Formula	Space group	System	Functional	Result	measured
cubic boron nitride	-	+3.6% shear strain between [110] and [001]	RS-DDH	onset energy of strong light absorption (abs. coeff. 10/μm) 10.80 eV; spectral reflectance at 589 nm 11.44 %; real part of the complex refractive index at 589 nm 2.022; imaginary refractive index (589 nm) 0.000; real part of the complex refractive index at 193 nm 2.177; imaginary refractive index (193 nm) 0.000	unstrained BN (zinc blende, F-43m): refractive index = 2.1 (300 K, infrared)
MnB2	P6/mmm	-	HSE06	DOS near EF (about ±0.4 eV) 0.060 states/eV per atom; maximum spin magnetic moment on a single atom 3.343 μ_B	ordered moment = 2.6 μB (powder, for Mn, neutron diffraction)
CuPt	Pmma	-	PBEsol	formation energy per atom -0.1 eV per atom	-
platinum monogermanide	P63/mmc, #194	-	r2SCAN	DOS near EF (about ±0.2 eV) 0.404 states/eV per atom; Fermi velocity averaged over the Fermi surface 9.019 10⁵ m/s	-